Crystal  Symmetry  Case  Theory  Remark  Result  experiment
orthorhombic SnHgMn2  Pmmm  (100) plane strained biaxially by +4.5%, remaining dimensions unchanged  PBE  -  average nearest-neighbor distance 2.977 angstrom; shortest Sn–X distance (X in the first shell) 2.974 angstrom; longest center-to-vertex distance in the Sn coordination polyhedron 3.202 angstrom  -
WMoS4  P-6m2  +3% uniaxial strain along [11-20]  GW (G₀W₀@LDA)  -  theoretical energy gap 1.3 eV  unstrained WMoS4 (alloy, P63/mmc): band gap 1.4 eV (photoluminescence at ambient conditions)
WTe2  -  sheet  r2SCAN  -  conduction band minimum below the vacuum level 3.7 eV  -
monoclinic caesium dihydrogen phosphate (CsH2PO4)  P2_1/m  -1.5% uniaxial strain parallel to [001]  r2SCAN  without LO-TO splitting  highest-frequency Γ mode without LO–TO splitting 2951 1/cm  unstrained CsH2PO4 (P21): highest zone-centre phonon 2680 cm⁻¹ (80 K, Raman)
monoclinic Bi3AsSeTe5  Cm  -  r2SCAN  -  average nearest-neighbor distance at the 6-coordinate As site 3.003 angstrom  -
trigonal V2Hf3Te10  P-3m1  -  PBE+D3(BJ)  -  net magnetic moment μ 0.2 μ_B/atom  -
Ti3Mo3Co7  R3m  +1.5% biaxial strain in the (11-20) plane, other dimensions held  r2SCAN  -  average nearest-neighbor distance 2.473 angstrom; shortest Ti–X distance (X in the first shell) 2.554 angstrom; longest center-to-vertex distance in the Ti coordination polyhedron 2.922 angstrom  -
rhombohedral Cu3Co2  R-3m  -  optB88-vdW  -  density of states N(E) averaged over approximately EF ± 0.2 eV 0.914 states/eV per atom; electron spin polarization in an energy window around EF -61.95 %; highest spin magnetic moment among all atomic sites 1.523 Bohr magnetons  -
CsCl-type ErMg  -  -  PET-OMat-S (machine-learned potential)  -  atomic volume 27 Å³/atom  volume 26.49 Å³/atom (diffraction)
AuLi5Cl6  R3  +2.4% uniaxial strain along [0001], other dimensions held  PBE  doubtful  harmonic average of the effective mass of holes over crystal directions 3.819 m_0  -
H2CoO2  P-3m1  +1.6% biaxial strain in the (0001) plane  HSE06  -  theoretical energy gap 0.0 eV  -
wurtzite aluminium nitride  P6_3mc  -  HSE06@PBE  -  theoretical energy gap 5.4 eV  band gap 6.2 eV (2H, 300 K)
Ga3AlP4  R3m  -  PBEsol  -  atomic volume 20 Å³/atom  -
WTiRu2O8  P2/m  -  r2SCAN  -  a-axis lattice constant 4.751 angstrom; lattice parameter b 2.863 angstrom; c-axis length 9.486 angstrom; ρ 7.232 g/cm^3; average nearest-neighbor distance 1.945 angstrom; conventional unit-cell parameter β 90.39 degrees  -
chalcopyrite MgSiP2  I-42d  -  SevenNet-l3i5 (machine-learned potential)  -  atomic volume 21 Å³/atom  volume 20.65 Å³/atom (diffraction)
MnCoSb2As2  Pm  +1.8% shear strain between [010] and [001]  MACE-MPA-0 (machine-learned potential)  -  strain-induced change in total energy 0.909 meV/atom; shear stress 0.876 GPa  -